Simulation summary

Compound & Space group & System & experiment & Functional & Result \\
\hline
rhombohedral perovskite BiAlO$_{3}$ & - & - & density = 8.201 g/cm³ (perovskite, from unit-cell volume), a = 5.375, c = 13.391 Å (powder) & PBE & crystal density 8.228 g/cc; nearest-neighbor distance averaged over all atoms 1.985 Å; lattice parameter a 5.427 Å; c-axis length 13.48 Å; average nearest-neighbor distance at the 6-coordinate Al site 1.950 Å \\
AlB$_{3}$N$_{2}$As$_{2}$ & Pmm2 & - & - & rev-vdW-DF2 & crystal density 3.612 g/cc; nearest-neighbor distance averaged over all atoms 1.633 Å; lattice parameter a 3.162 Å; b lattice parameter 6.274 Å; c-axis length 5.499 Å; mean first-shell distance at the As site 1.989 Å \\
ScTaO$_{4}$ & P$\bar{4}$m2 & - & - & PBE & crystal density 7.457 g/cc; nearest-neighbor distance averaged over all atoms 2.016 Å; lattice parameter a 3.509 Å; c-axis length 5.241 Å; average nearest-neighbor distance at the 4-coordinate Sc site 2.056 Å \\
K$_{3}$GaS$_{3}$ & P2$_{1}$/c & - & - & PBE & crystal density 2.317 g/cc; nearest-neighbor distance averaged over all atoms 2.686 Å; lattice parameter a 7.860 Å; b lattice parameter 12.91 Å; c-axis length 10.12 Å; angle β between the conventional lattice vectors a and c 127.8 deg \\
PtIrGeSi & Pm & - & - & PBEsol & crystal density 13.39 g/cc; nearest-neighbor distance averaged over all atoms 2.438 Å; lattice parameter a 5.509 Å; b lattice parameter 3.600 Å; c-axis length 6.103 Å; angle β between the conventional lattice vectors a and c 90.19 deg \\
GaSe & C2/m & - & GaSe (hexagonal, P63/mmc): density = 5.03 g/cm³ & r2SCAN+D3(BJ) & crystal density 4.914 g/cc; nearest-neighbor distance averaged over all atoms 2.451 Å; lattice parameter a 10.10 Å; b lattice parameter 3.776 Å; c-axis length 5.484 Å; angle β between the conventional lattice vectors a and c 105.9 deg \\
MoP & P6$_{3}$/mmc & - & MoP (P-6m2): density = 7.34 g/cm³ & PBEsol & crystal density 7.453 g/cc; nearest-neighbor distance averaged over all atoms 2.435 Å; lattice parameter a 3.205 Å; c-axis length 12.72 Å; average nearest-neighbor distance at the 6-coordinate P site 2.439 Å \\
MoBr$_{6}$ & Im$\bar{3}$m & - & - & r2SCAN+rVV10 & crystal density 3.373 g/cc; nearest-neighbor distance averaged over all atoms 2.459 Å; lattice parameter a 8.274 Å; mean first-shell distance at the Br site 2.459 Å \\
K3Cd2Cl7 & I4/mmm & - & - & PBE & crystal density 2.711 g/cc; nearest-neighbor distance averaged over all atoms 2.777 Å; lattice parameter a 5.279 Å; c-axis length 25.94 Å; average nearest-neighbor distance at the 6-coordinate Cd site 2.632 Å \\
TaSbO$_{5}$ & Pmc2$_{1}$ & - & - & PBEsol & crystal density 6.580 g/cc; nearest-neighbor distance averaged over all atoms 1.936 Å; lattice parameter a 3.840 Å; b lattice parameter 12.91 Å; c-axis length 3.897 Å; average nearest-neighbor distance at the 5-coordinate Sb site 1.959 Å \\
rhombohedral Sb$_{2}$Se$_{3}$ & - & - & Sb2Se3 (R-3m): a = 4.02 Å (film, 15 nm, RHEED); Sb2Se3 (orthorhombic, Pnma): density = 5.81 g/cm³ & PBE+D3(BJ) & crystal density 6.085 g/cc; nearest-neighbor distance averaged over all atoms 2.836 Å; lattice parameter a 4.024 Å; c-axis length 28.05 Å; mean first-shell distance at the Se site 2.888 Å \\
CuFeSe2 & R-3m & started as C2/m & CuFeSe2 (eskebornite, Pm-3m): density = 5.44 g/cm³ (calculated from X-ray cell) & PBEsol & crystal density 7.276 g/cc; nearest-neighbor distance averaged over all atoms 2.504 Å; lattice parameter a 3.421 Å; c-axis length 18.73 Å; shortest Cu nearest-neighbor distance 2.546 Å \\
PdSe & P6$_{3}$/mmc & - & PdSe (P42/m): density = 7.8 g/cm³ & PBEsol & crystal density 8.632 g/cc; nearest-neighbor distance averaged over all atoms 2.618 Å; lattice parameter a 3.821 Å; c-axis length 5.642 Å; shortest Pd nearest-neighbor distance 2.618 Å \\
Rb$_{3}$CoF$_{6}$ & I4/mmm & - & - & PBEsol & crystal density 3.766 g/cc; nearest-neighbor distance averaged over all atoms 2.154 Å; lattice parameter a 6.325 Å; c-axis length 9.464 Å; average nearest-neighbor distance at the 6-coordinate Co site 1.932 Å \\
Nb & - & biaxially strained by -1.5% in the (001) plane & unstrained Nb (bcc, Im-3m): density = 8.58 g/cm³ & PBEsol & crystal density 8.954 g/cc; nearest-neighbor distance averaged over all atoms 2.819 Å; smallest first-neighbour distance of niobium 2.819 Å; d$_{max}$ from Nb to its first coordination shell 2.819 Å; perpendicular strain ε$_{⊥}$ along the (001) normal 1.567 % \\
CuSn$_{3}$ & P6$_{3}$/mmc & - & - & PBEsol & crystal density 7.366 g/cc; nearest-neighbor distance averaged over all atoms 2.722 Å; lattice parameter a 7.480 Å; c-axis length 3.904 Å; average nearest-neighbor distance at the 12-coordinate Sn site 3.314 Å \\
HfTa$_{2}$Nb$_{2}$C$_{5}$ & P1 & ordered variant in P1 & - & PBEsol & crystal density 11.66 g/cc; nearest-neighbor distance averaged over all atoms 2.216 Å; lattice parameter a 5.479 Å; b lattice parameter 5.481 Å; c-axis length 8.366 Å \\
LiBiO$_{3}$ & R3c & - & - & PBEsol & crystal density 7.531 g/cc; nearest-neighbor distance averaged over all atoms 2.027 Å; lattice parameter a 5.324 Å; c-axis length 14.23 Å; average nearest-neighbor distance at the 6-coordinate Bi site 2.126 Å \\
Ga$_{2}$S$_{3}$ & R$\bar{3}$c & - & Ga2S3 (β): density = 3.63 g/cm³ (300 K) & PBEsol & crystal density 4.362 g/cc; lattice parameter a 6.124 Å; c-axis length 16.57 Å; average nearest-neighbor distance at the 6-coordinate Ga site 2.455 Å \\
CsGaO$_{2}$ & P4/mmm & - & - & rev-vdW-DF2 & crystal density 5.361 g/cc; nearest-neighbor distance averaged over all atoms 2.223 Å; lattice parameter a 3.851 Å; c-axis length 4.901 Å; average nearest-neighbor distance at the 4-coordinate Cs site 3.116 Å \\
SnS$_{2}$ & P6$_{2}$22 & - & SnS2 (α): density = 4.5 g/cm³ & PBEsol & crystal density 2.857 g/cc; nearest-neighbor distance averaged over all atoms 2.412 Å; lattice parameter a 6.909 Å; c-axis length 7.712 Å; average nearest-neighbor distance at the 4-coordinate Sn site 2.412 Å \\
KNO3 & R32 & - & KNO3 (Pnma): density = 2.1 g/cm³ (specific gravity) & LDA & crystal density 2.146 g/cc; nearest-neighbor distance averaged over all atoms 1.530 Å; lattice parameter a 5.449 Å; c-axis length 9.130 Å; shortest K nearest-neighbor distance 2.637 Å \\
AgAl & Fd-3m & - & - & PBEsol & crystal density 6.706 g/cc; nearest-neighbor distance averaged over all atoms 2.789 Å; lattice parameter a 6.440 Å; average nearest-neighbor distance at the 8-coordinate Al site 2.789 Å \\
B2 RuNb & Pm-3m & - & a = 3.184 Å (diffraction) & LDA & crystal density 10.59 g/cc; nearest-neighbor distance averaged over all atoms 2.703 Å; lattice parameter a 3.121 Å; average nearest-neighbor distance at the 8-coordinate Nb site 2.703 Å \\